Simulation summary

crystal; symmetry; system; method; remark; result; measured
Mg6AuGa; -; thin (100)-oriented layer, ~7 Å thick ({110} of the parent tetragonal lattice); HSE06; -; electronic density of states near the Fermi level (within about 0.2 eV) 0.305 states/eV per atom; -
Ag2CuAl2; Imm2, orthorhombic; (010) facet, t_film = 5.6 Å; r²SCAN; -; electronic density of states near the Fermi level (within about 0.2 eV) 0.411 states/eV per atom; -
Ti2Mo2Ru; I4/mmm, tetragonal; (110) facet, t_film = 8.7 Å; GGA-PBEsol; -; electronic density of states near the Fermi level (within about 0.2 eV) 0.745 states/eV per atom; -
Ni2Cu; C2/c, monoclinic; (110) facet, t_film = 10.7 Å; HSE06; doubtful: the cells may be in different spin or electronic states, so their differences needn't come from the stated change; "electronic density of states near the Fermi level (within about 0.2 eV) 0.223 states/eV per atom; spin polarisation of the electronic states near the Fermi level -7.65 %; max. atomic spin moment ms 1.016 μ_B"; -
MgLa2Co2; P4/mbm; (101) surface, 8.7 Å film; OFR2; -; electronic density of states near the Fermi level (within about 0.2 eV) 0.846 states/eV per atom; -
MgVN2; R-3m, rhombohedral; -; mBEEF; -; "electronic density of states near the Fermi level (within about 0.2 eV) 0.188 states/eV per atom; mean Fermi velocity ⟨vF⟩ 1.951 10⁵ m/s; spin polarisation of the electronic states near the Fermi level 83.81 %; max. atomic spin moment ms 1.101 μ_B"; -
Fe3B2; P4/mbm, tetragonal; (101) facet, t_film = 7.5 Å; LDA; -; "electronic density of states near the Fermi level (within about 0.2 eV) 0.836 states/eV per atom; spin polarisation of the electronic states near the Fermi level -28.93 %; max. atomic spin moment ms 2.349 μ_B"; -
AgAl; P4/mmm; (100) surface, 10.0 Å film; vdW-DF; doubtful; electronic density of states near the Fermi level (within about 0.2 eV) 0.339 states/eV per atom; -
LaNi2Si2; P4/nmm, tetragonal; (100) facet, t_film = 4.0 Å; r²SCAN; -; electronic density of states near the Fermi level (within about 0.2 eV) 0.617 states/eV per atom; -
Ti4NiZn; P4/mmm; -; LDA; -; electronic density of states near the Fermi level (within about 0.2 eV) 0.846 states/eV per atom; -
Gd2CoAl4Ge2; I4/mmm, tetragonal; (101) facet, t_film = 8.0 Å; vdW-DF2; -; "electronic density of states near the Fermi level (within about 0.2 eV) 0.698 states/eV per atom; spin polarisation of the electronic states near the Fermi level -15.78 %; max. atomic spin moment ms 6.810 μ_B"; -
Y5HfP6; C2/m, monoclinic; (010) facet, t_film = 11.7 Å; r2SCAN+SOC; -; electronic density of states near the Fermi level (within about 0.2 eV) 0.208 states/eV per atom; -
TiAuZn2; F-43m, cubic; (110) facet, t_film = 8.8 Å; LDA; -; electronic density of states near the Fermi level (within about 0.2 eV) 0.650 states/eV per atom; -
ThRuSi3; I4mm, tetragonal; -; MS1; -; electronic density of states near the Fermi level (within about 0.2 eV) 0.356 states/eV per atom; -
SnGe; C2/m, monoclinic; -; GGA-PBEsol; -; electronic density of states near the Fermi level (within about 0.2 eV) 0.444 states/eV per atom; -
Hf2PdP2; P63/mmc, hexagonal; (11-20) facet, t_film = 7.8 Å; HSE06; -; electronic density of states near the Fermi level (within about 0.2 eV) 0.277 states/eV per atom; -
UGeTe; I4/mmm, tetragonal; -; LDA; -; "electronic density of states near the Fermi level (within about 0.2 eV) 2.308 states/eV per atom; spin polarisation of the electronic states near the Fermi level 77.75 %; max. atomic spin moment ms 1.575 μ_B"; ordered moment = 1.5 μB (for U, 4 K, neutron powder diffraction)
Li2UN2; P-3m1, trigonal; (11-20) facet, t_film = 5.2 Å; PBEsol+D4; -; "electronic density of states near the Fermi level (within about 0.2 eV) 0.882 states/eV per atom; spin polarisation of the electronic states near the Fermi level 77.99 %; max. atomic spin moment ms 0.746 μ_B"; -
ScHfNi; Pnma; (001) surface, 11.4 Å film; r²SCAN; -; electronic density of states near the Fermi level (within about 0.2 eV) 0.817 states/eV per atom; -
CsCl-type GdAl; -; -; r²SCAN; -; "electronic density of states near the Fermi level (within about 0.2 eV) 0.409 states/eV per atom; mean Fermi velocity ⟨vF⟩ 5.114 10⁵ m/s; spin polarisation of the electronic states near the Fermi level 1.54 %; max. atomic spin moment ms 6.868 μ_B"; -
CaPtCuGa2; I-4m2, tetragonal; (100) facet, t_film = 4.1 Å; HSE06; doubtful; electronic density of states near the Fermi level (within about 0.2 eV) 0.414 states/eV per atom; -
Y5Ag; P4/mmm, tetragonal; (110) facet, t_film = 5.0 Å; HSEsol; -; electronic density of states near the Fermi level (within about 0.2 eV) 1.351 states/eV per atom; -
CaMgIn; P4/nmm, tetragonal; (100) facet, t_film = 13.3 Å; r²SCAN; doubtful; electronic density of states near the Fermi level (within about 0.2 eV) 0.482 states/eV per atom; -
WIr2Ga; P4/mmm, tetragonal; (110) facet, t_film = 8.0 Å; r2SCAN+SOC; -; electronic density of states near the Fermi level (within about 0.2 eV) 0.612 states/eV per atom; -
Al4Si; I4/m, tetragonal; (110) facet, t_film = 13.2 Å; r²SCAN; -; electronic density of states near the Fermi level (within about 0.2 eV) 0.394 states/eV per atom; -
K2NbCl6; P-3m1, trigonal; -; HISS+SOC; -; electronic density of states near the Fermi level (within about 0.2 eV) 0.543 states/eV per atom; -
Ca2LaY; P4mm, tetragonal; (110) facet, t_film = 5.3 Å; r²SCAN; doubtful; electronic density of states near the Fermi level (within about 0.2 eV) 1.548 states/eV per atom; -
Y2RhSn; P21/m, monoclinic; -; r2SCAN+SOC; -; electronic density of states near the Fermi level (within about 0.2 eV) 0.444 states/eV per atom; -
Pt2NiCu3; I41/amd; (001) surface, 5.5 Å film; optPBE-vdW; -; "electronic density of states near the Fermi level (within about 0.2 eV) 0.993 states/eV per atom; spin polarisation of the electronic states near the Fermi level -54.36 %; max. atomic spin moment ms 0.584 μ_B"; -
FeCo2Ni; R3m, rhombohedral; -; HSE06; -; "electronic density of states near the Fermi level (within about 0.2 eV) 0.425 states/eV per atom; spin polarisation of the electronic states near the Fermi level -52.46 %; max. atomic spin moment ms 3.113 μ_B"; -
TaRhNiCu; I-4m2, tetragonal; -; WC; -; "electronic density of states near the Fermi level (within about 0.2 eV) 0.454 states/eV per atom; mean Fermi velocity ⟨vF⟩ 4.658 10⁵ m/s"; -
MoNiP; Pnma, orthorhombic; (001) facet, t_film = 10.4 Å; r²SCAN; -; electronic density of states near the Fermi level (within about 0.2 eV) 0.620 states/eV per atom; -